compound	symmetry	functional	volume per atom [Å³ per atom]	measured
ZnAl2O4 spinel	Fd-3m, #227	PBE	9.7	volume 9.44 Å³/atom (diffraction)
NiNb2O6	Pbcn	r²SCAN	11.1	volume 11.16 Å³/atom (diffraction)
cubic Cu3CdTi4O12	Im-3, #204	r2SCANh	10.0	volume 10.09 Å³/atom (diffraction)
Na2O2	P-62m	AM05	12.6	volume 12.48 Å³/atom (diffraction)
tetragonal RhGa3	P42/mnm, #136	r2SCAN+D3	17.0	RhGa3 (Cmc21): volume 15.56 Å³/atom (diffraction)
413 MAX phase AlTi4N3	-	r2SCAN-L	11.2	volume 11.33 Å³/atom (diffraction)
orthorhombic LiGaSe2	-	LDA	22.1	volume 22.98 Å³/atom (diffraction)
cubic TiBr4	Pa-3, #205	LAK	35.1	volume 35.67 Å³/atom (diffraction)
cubic Pd2HfGa	Fm-3m, #225	AM05	15.9	-
monoclinic MoO2	-	r2SCAN+rVV10	10.9	volume 10.83 Å³/atom (diffraction)
PdIn	Pm-3m	rVV10	18.5	-
cubic Cr	Im-3m, #229	PBE+D3	11.4	volume 11.99 Å³/atom (diffraction)